First-principles data

LaIn3 (Pm-3m) was studied in AM05 (remark: without LO-TO splitting), where its highest-frequency Γ mode without LO–TO splitting equals 141 cm⁻¹.
Zr$_{3}$Ti$_{4}$N$_{7}$ (Immm, no. 71) (-3% biaxial strain in the (100) plane) was studied in PET-OMat-S (machine-learned potential), where its strain energy E$_{s}$ equals 31.30 meV atom⁻¹ and its average in-plane stress (tensile positive) equals -16.34 GPa.
Ge$_{2}$Si (P3m1, no. 156) (-1% uniaxial strain along [11-20]) was studied in PET-OMAD-S (machine-learned potential), where its strain energy E$_{s}$ equals 0.856 meV atom⁻¹ and its uniaxial stress (tension positive) equals -1.242 GPa.
Within SevenNet-0+D3(BJ) (machine-learned potential), Hf$_{2}$ZrTiO$_{8}$ (P2/m, no. 10) (+1.5% uniaxial strain along [001]) is found to have a strain energy E$_{s}$ of 0.969 meV atom⁻¹ and a uniaxial stress (tension positive) of 1.744 GPa.
TiO$_{2}$(B) (C2/m, no. 12) (-3% biaxial strain in the (001) plane) was studied in GGA-PBEsol, where its average volume per atom equals 11.5 A^3/atom. In the lab, unstrained TiO2 (P42/mnm) shows a volume of 10.39 Å³/atom (300 K, diffraction).
fcc Ni (+0.75% biaxial strain in the (001) plane) was studied in GGA-PBE, where its theoretical band gap equals 0.00 eV. In experiments on unstrained Ni (Fm-3m), the band gap is 0 eV (a metal, no gap).
MnTi$_{2}$SnO$_{6}$ (R3, no. 146) (-1% biaxial strain in the (0001) plane) was studied in CHGNet 0.3.0 (machine-learned potential), where its average volume per atom equals 11.8 A^3/atom.
Within DFT-LDA, Ca$_{2}$Ir$_{2}$O$_{5}$ (Pbam, no. 55) (remark: doubtful: it includes the strain energy of another functional's geometry) is found to have an E$_{f}$ of -1.94 eV atom⁻¹.
Within MACE-MPA-0 (machine-learned potential), ω-Hf is found to have a bulk modulus of 131 GPa. Measurements on Hf (hcp, P63/mmc) find a bulk modulus of 108 GPa.
AgO4I (I-42m) was studied in HSE06+D3(BJ), where its theoretical band gap equals 1.66 eV. In the lab, AgO4I (I41/a) shows a band gap of 1.69 eV (direct).
DyNi₄B (P6/mmm) was studied in GGA-PBE (remark: 4f levels left out), where its theoretical E$_{g}$ sampled on the k-grid (possibly larger than the full-zone gap, set to 0 when less than 0.1 eV) equals 0.00 eV.
Within GFN1-xTB (tight binding), zincblende Si$_{0.5}$Ge$_{0.5}$ is found to have an average volume per atom of 23.1 A^3/atom.
Within PET-OMAD-S (machine-learned potential), GaAlO$_{3}$ (R32, no. 155) (+0.5% biaxial strain in the (0001) plane) is found to have a strain energy E$_{s}$ of 0.682 meV atom⁻¹ and an average in-plane stress (tensile positive) of 2.394 GPa.
Within PET-MAD-S 1.6+D3(BJ) (machine-learned potential), nevskite (BiSe) (+0.8% biaxial strain in the (0001) plane) is found to have an average volume per atom of 30.2 A^3/atom. In experiments on unstrained BiSe (Fm-3m), the volume is 26.87 Å³/atom (diffraction).
Within DFT-LDA, VO$_{2}$(R) is found to have a net spin moment of 0.28 μ_B/atom.
rocksalt LiCl (Fm$\bar{3}$m, no. 225) (+1% biaxial strain in the (110) plane) was studied in PET-OMAD-S (machine-learned potential), where its strain energy E$_{s}$ equals 0.727 meV atom⁻¹ and its average in-plane stress (tensile positive) equals 0.696 GPa.